Compound; Symmetry; System; experiment; Functional; Remark; Result
the gas-phase reaction S(OiPr)2 → SH(OiPr) + Me2CO; -; -; -; ωB97M-V//PBE0-D3(BJ); not checked against measurements; "one-step enthalpy of the transition state relative to the reactants at 298 K 227.2 kJ/mol; one-step free-energy barrier, ΔG‡, at T = 298 K and p = 1 bar 226 kJ/mol; one-step free-energy barrier, ΔG‡, at T = 500 K and p = 1 bar 225 kJ/mol; one-step free-energy barrier, ΔG‡, at T = 700 K and p = 1 bar 224 kJ/mol"
Ge (Fd-3m) with As on 1.85% of the Ge sites (8.1×10²⁰ cm⁻³); -; periodic array of neutral dopants, at the undoped r2SCAN lattice, conduction band edge taken at L; -; DFT-r2SCAN; not checked against measurements; SOC-induced change in EF − E_CBM (undoped host, rigid-band approximation, same electron concentration) 0.000 eV
reaction CHNH* → CNH* + H* on Si-terminated ZrSi2(021) (axes c < a < b); -; -; -; rev-vdW-DF2; this method missed its lab check; barrier height from the adsorbed reactant to the transition state 0.96 eV
iridium monosilicide; Pnma, no. 62; -; formation enthalpy -128.8 kJ/mol, or -0.6675 eV/atom (powder, high-temperature direct synthesis calorimetry); RPBE on rescaled r²SCAN geometries; -; formation enthalpy -0.68 eV atom⁻¹
host O atom near the interface of a-SiO2 on a-InGaZnO4; -; 2.2 Å into the amorphous InGaZnO4 from interface 1, total charge +1, reaction: O-H → H on another O, sought towards the channel's middle; -; r²SCAN + harmonic transition-state theory; "one path at one site in one model; the products have a lower arrangement; only H's modes are counted; no tunnelling; not checked against measurements"; "factor by which the reverse reaction is faster with hydrogen than with deuterium at 125 °C 3.9; factor by which the reverse reaction is faster with hydrogen than with deuterium at 400 °C 2.4"
amorphous HfO2 with 6.7 OH per nm²; -; "surface Hf atom (bonded to 7 O; 3.3 Å below the surface's top heavy atom; one of 2 alike)"; -; r²SCAN ΔSCF on r²SCAN+rVV10 geometries; "its lab check passed, but had no case like this; one small patch, and a learned potential made the glass; its calibration, in a metal, may not carry over; less sure for a transition metal in a compound"; EB(Hf 4f7/2) (E_vac = 0, calibrated to one experimental line) 20.74 eV
free-standing (001) slab of polar orthorhombic (Pca21) Hf0.5Zr0.5O2 with 6 cation layers; -; c as the polar axis, Hf layers alternating with Zr layers, 26 Å² surface cell with 3 H2O added to each side and 1 H⁺ removed from the positive side and placed on the negative side; -; r²SCAN+rVV10; "not checked against measurements; some molecules are loosely bound and turn easily; sensitive to the arrangement of H; the k-mesh can miss a band edge"; "electron affinity from the bulk CBM at the positive polar surface 1.76 eV; bulk-referenced electron affinity (negative polarization face) 0.82 eV"
amorphous SiO2 with 4.1 Si-CH3 per nm²; -; "reaction BuSH → SBu* + H* (by S-H scission, opening one of the surface's Si-O bonds; BuSH = butanethiol), 1.45 nm² cell"; -; ωB97M-V//r²SCAN+rVV10; "r2SCAN+rVV10 missed its lab check on barriers; may include the release of crowding strain; one patch of a glass that a learned potential made; the slab may have a lower form"; "activation energy from the adsorbed state 1.44 eV; TS energy relative to separated reactants 0.78 eV"
SnFCl + F channel of gas-phase SnF2Cl dissociation; -; -; -; ωB97M-V//ωB97X-D3(BJ); not checked against measurements; dissociation energy at 0 K 2.74 eV
gas-phase dissociation SiMe3 → SiMe2 + CH3; -; -; -; B2GP-PLYP-D3(BJ)//ωB97X-D3(BJ); not checked against measurements; dissociation energy at 0 K 2.69 eV
an isolated pair of neutral Ag atoms; -; lowest electronic state found, head-on collision, by centre-of-mass energy; -; scalar-relativistic ωB97M-V; not checked against measurements; "distance of closest approach r0 at E = 1 eV 2.014 Å; distance of closest approach r0 at E = 3 eV 1.907 Å; distance of closest approach r0 at E = 10 eV 1.716 Å; distance of closest approach r0 at E = 30 eV 1.491 Å; distance of closest approach r0 at E = 100 eV 1.209 Å; distance of closest approach r0 at E = 300 eV 0.950 Å"
bond scission of adsorbed SiHCl that gives SiH* and Cl* on tungsten (110); -; -; -; r²SCAN+rVV10//rev-vdW-DF2; not checked against measurements; surface reaction energy ΔE, each adsorbate in its own cell -0.93 eV
TS of the oxidative addition Ir(CH2CHCH2)(CO)2(g) + SiH2Cl2(g) → Ir(CH2CHCH2)(SiH2Cl)Cl(CO)2(g); -; singlet-state reaction; -; ωB97X-D3(BJ); -; "magnitude of the imaginary wavenumber 136 1/cm; Hirshfeld partial charge summed over the first reactant's atoms 0.12 e"
elementary step CHCHCCH* + O* → CHCHCC* + OH* on Ru(10-15); -; -; -; r²SCAN+rVV10//rev-vdW-DF2; not checked against measurements; surface reaction energy ΔE, each adsorbate in its own cell 0.12 eV
gas-phase dissociation MoCl2(OEt) → MoCl(OEt) + Cl; -; -; -; CCSD(T)//ωB97X-D3(BJ); not checked against measurements; dissociation energy at 0 K 4.21 eV
aqueous conversion of [Fe(C2H6O7P2)(OH)(H2O)3] (octahedral, sextet, ligand bound by 2 phosphoryl O, protonated at alcohol O and phosphoryl O ×2) to [Fe(C2H6O7P2)(OH)(H2O)2] (octahedral, sextet, ligand bound by 1 alcohol OH and 2 phosphoryl O, protonated at coordinated alcohol O and phosphoryl O ×2); -; "balanced by liquid water; ligand, in any protonation state: 1-hydroxyethane-1,1-diphosphonate"; -; LC-ωPBE-D3(BJ)/SMD//B3LYP-D4 with no outer waters; not checked against measurements; standard Gibbs energy change (ΔG°, 25 °C) -2.6 kJ/mol
OSG network (SiCOH) of composition Si30C10O55H30 with a third as many CH3 groups as silicon atoms; -; one triplet O2 molecule, most stable site in a single supercell, center 2.71 Å from the nearest unperturbed host atom, shortest guest–host distance d(O–H) = 2.76 Å; -; r²SCAN on r²SCAN+rVV10 geometries; "not checked against measurements; the glass is a bond-switching model; the search can miss sites where the gas takes an electron or reacts"; insertion energy (from the gas phase, negative when bound) -0.08 eV
sublimation Zn2(C5Me5)2(s) → Zn2(C5Me5)2(g); -; molecular crystal, SG P-1, 2 f.u./primitive cell; -; r²SCAN-D4//rev-vdW-DF2; the same calculation in rev-vdW-DF2 missed its lab check on differences between like compounds; "vibrationless sublimation energy Δ_subE at 0 K 120.8 kJ/mol; ΔH_subl at T = 298 K 117.4 kJ/mol; D4 London dispersion contribution to the sublimation energy (no vibrations) 87.2 kJ/mol"
antipolar o-HfO2 (Pbca) with 3.12% Ba cation substitution compensated by 1.56% vacancies on the O sublattice; -; Hf31BaO63 SQS supercell, one configuration, matched to the polar phase's (001) plane at +3% biaxial strain, own lowest-energy orientation; -; DFT-r2SCAN; not checked against measurements; "shortest pseudocubic lattice parameter 4.908 Å; intermediate pseudocubic lattice parameter 5.184 Å; maximum pseudocubic lattice parameter 5.427 Å"
thermal ALD of RhAl on Al/Rh-terminated RhAl(110) from RhH(PF3)4, then AlI3, then H2; -; doses: 10 Pa for 2 s then 100 Pa for 10 s then 100 Pa for 10 s, with 5 s purges; -; a mean-field microkinetic model on RPBE//rev-vdW-DF2 (worse than guessing on published processes); "this model missed its lab check; growth from the precursor alone may be false; no growth of RhAl; that may be false, as this functional puts deposition too far uphill"; "net Al gain per ALD cycle at a substrate temperature of 400 °C 0.00 atoms/nm²; net Rh gain per ALD cycle at a substrate temperature of 400 °C 0.00 atoms/nm²"
gas-phase dissociation GeMe2(SiH3)⁻ → GeMe2 + SiH3⁻; -; -; -; ωB97M-V//ωB97X-D3(BJ); "not checked against measurements; a structure keeps a stray imaginary mode"; reaction energy for dissociation at 0 K 2.07 eV
zinc-blende gallium arsenide; F-43m, no. 216; V_As defect, charge +2, spin 1/2, about C3v symmetry, nucleus: Ga with 4 As at 2.45 to 2.49 Å, 3.84 Å from the atom with the most spin, mean of 6 alike; -; DFT-HSE06; "this charge is never the stable one; the isotropic part lacks core polarization"; "A_iso(⁶⁹Ga) 32.0 MHz; dipolar hyperfine coupling T(⁶⁹Ga) (A∥ = A_iso + 2T) 1.54 MHz"
the gas-phase ligand exchange Si(CH3)3(N(CH3)2) + AlCl3 → SiCl(CH3)2(N(CH3)2) + Al(CH3)Cl2; -; -; -; PBE0-D3(BJ)//ωB97X-D3(BJ); not checked against measurements; enthalpy of activation at 298 K (singlet pathway, from separated reactants) 54.0 kJ/mol
α-GeSe; Pnma; As on Ge's site, with the pure elements as reservoirs; -; DFT-HSE06; not checked against measurements; "formation energy for EF in the middle of the band gap 0.84 eV; lowest-formation-energy charge state at midgap 1 e; defect formation energy at the valence band maximum (q = +1) 0.15 eV; defect formation energy at the valence band maximum (q = -1) 2.04 eV"